MACE-MPA-0 (machine-learned potential) predicts that KYHf2O6 (P4/mmm) (remark: without LO-TO splitting) has a highest zone-center phonon frequency of 813 cm⁻¹.

PET-OMat-S (machine-learned potential) predicts that cubic Hg2AuBi (F-43m) has a volume of 25 Å³ per atom.

GGA-PBE predicts that hexagonal TaNbC2 (P-6m2) has a density of states within about 0.2 eV of the Fermi level of 0.413 states/eV per atom and a mean Fermi velocity of 6.403 10⁵ m/s.

GGA-PBE predicts that InY2AlN4 (P-4m2) (-0.5% uniaxial strain along [100]) has a lattice constant c of 8.758 Å, a density of 5.123 g/cm³, a mean distance to the nearest neighbour of 2.134 Å, a shortest distance from Al to its first shell of neighbours of 1.960 Å, a longest distance from Al to its first shell of neighbours of 1.967 Å and a mean transverse strain of 0.257 %.

GGA-PBE gives GeSiO4 (Cmmm) (on the lattice of SnSiO4) a mean distance to the nearest neighbour of 1.906 Å and a mean distance from the Ge site to its 6 nearest neighbours of 1.996 Å.

GGA-PBE gives Rb2LiMoF6 (Fm-3m) (on the lattice of Cs2LiMoF6) a largest spin moment on one atom of 1.692 μB.

LDA predicts that gamma-GaSe (R3m) (-1.2% biaxial strain in the (0001) plane) has a lowest optical phonon at the zone centre (negative if imaginary) of 57.87 cm⁻¹.

WC predicts that tetragonal BaCaZr2O6 (P4/mmm) has a theoretical smallest direct gap of 3.488 eV.

GGA-PBEsol gives orthorhombic CrAs (Pnma) a net magnetic moment of 0.0 μB per atom. Experimentally, CrAs (zincblende, F-43m) has a saturation moment per atom of 1.5 μB (film, 300 K, epitaxial on GaAs(001), field in plane, SQUID magnetometry).

GGA-PBE predicts that 2H-GaCuO2 has a static dielectric constant of 11.

LDA predicts that GeSi3 (P-4m2) has a theoretical smallest direct gap of 0.499 eV.

r²SCAN gives a sheet of Sn2SiTe4Se2 a mean distance to the nearest neighbour of 2.700 Å, a height between the outermost atoms of 3.646 Å, a lattice constant a of 3.933 Å, a lattice constant b of 20.32 Å and a mean distance from the Si site to its 6 nearest neighbours of 2.662 Å.

GFN1-xTB (tight binding) predicts that Chevrel-phase LiMo6Se8 has a density of states within about 0.4 eV of the Fermi level of 0.762 states/eV per atom.

LDA predicts that NiSb2F12 (P-1) has a net magnetic moment of 0.1 μB per atom.

GGA-PBE predicts that Zn6TeS2Se3 (C2) has a formation energy of -0.7 eV per atom.

EAM (force field) gives hcp Ag (initially HCP) a shear modulus (Hill average) of 30.09 GPa, a Young's modulus (Hill average) of 82.38 GPa, an energy relative to the fcc structure of 0.94 meV/atom, a Poisson's ratio (Hill average) of 0.369, a longitudinal speed of sound in a polycrystal of 3.733 km/s and a transverse speed of sound in a polycrystal of 1.700 km/s. Measurements on Ag (Fm-3m) find a shear modulus of 27 GPa (approximate), a Young's modulus of 83 GPa (polycrystal, annealed, commercial purity), a Poisson's ratio of 0.37 (polycrystal, 295 K), a longitudinal speed of sound of 3600 m/s, or 3.6 km/s (typical value) and a transverse speed of sound of 1590 m/s (from measured elastic properties).

r²SCAN predicts that hexagonal ZrCo6Ge6 (P6/mmm) (ε_biax = -1.6% in the (11-20) plane) has a theoretical band gap of 0.0 eV.

GGA-PBEsol gives orthorhombic Sr2LaNbO6 (Pmm2) (ε_biax = -3% in the (001) plane) an energy relative to the unstrained cell of 11.44 meV/atom and a mean in-plane stress, positive in tension of -3.731 GPa.

GGA-PBE gives a 2D sheet of GeBiSbTe4 (uniaxial strain εyy = -2%, y in-plane and ⊥ shortest lattice vector) a mean distance to the nearest neighbour of 2.986 Å, a height between the outermost atoms of 11.30 Å, a shortest distance from Te to its first shell of neighbours of 2.816 Å, a longest distance from Te to its first shell of neighbours of 3.307 Å and a transverse strain in the plane of 0.545 %.

AM05 gives tetragonal Co2Pd3Si10 (I4/mmm) (ε_biax = -1.6% in the (001) plane) a theoretical band gap of 0.0 eV.

WC predicts that SrCuSnO4 (I4mm) (on the lattice of CaCuSnO4) (remark: doubtful) has a density of states within about 0.2 eV of the Fermi level of 0.107 states/eV per atom.

GGA-PBE gives a 2D sheet of MoTe2 a theoretical smallest direct gap of 1.186 eV.

HSE06@PBE predicts that a 2D sheet of WSeTe (biaxially strained in plane by +1.2%) has a theoretical smallest direct gap of 1.639 eV.

PBEsol+SOC predicts that hcp Hf (P6_3/mmc) has a density of states within about 0.2 eV of the Fermi level of 0.838 states/eV per atom and a mean Fermi velocity of 3.674 10⁵ m/s.

GGA-PBEsol gives a sheet of NbMoTe4 a work function of 5.0 eV.

r²SCAN gives tetragonal RuNiPtAl2 (I4mm) a density of states within about 0.2 eV of the Fermi level of 1.089 states/eV per atom.

PET-OMAD-S (machine-learned potential) gives cubic BaMoO3 (Pm-3m) (at 20 gigapascals) a volume of 12 Å³ per atom.

GGA-PBE gives CuInO2 (P4mm) (at 12 GPa) a density of states within about 0.2 eV of the Fermi level of 0.262 states/eV per atom and a mean Fermi velocity of 6.114 10⁵ m/s.

r²SCAN predicts that rhombohedral Mo6SbS8 (R-3) has a lattice constant a of 9.250 Å, a lattice constant c of 11.22 Å, a density of 5.715 g/cm³, a mean distance to the nearest neighbour of 2.428 Å, a shortest distance from S to its first shell of neighbours of 2.396 Å and a longest distance from S to its first shell of neighbours of 2.664 Å.

GGA-PBEsol predicts that monoclinic MgCdW2O8 (P2) (+2.4% [001] uniaxial strain) has a mean electron effective mass of 2.63 electron masses.

MS2 predicts that hexagonal CrNbS4 (P-6m2) (remark: doubtful) has a density of states within about 0.2 eV of the Fermi level of 0.487 states/eV per atom.

GGA-PBE gives B2 NiBe an elastic constant C44 of 136.9 GPa, a Drude plasma energy (mean over directions) of 6.460 eV, a resistivity times mean free path, ρλ (mean over directions) of 6.753 10⁻¹⁶ Ω m², a Poisson's ratio (Hill average) of 0.284, a longitudinal speed of sound in a polycrystal of 6.947 km/s and a transverse speed of sound in a polycrystal of 3.815 km/s.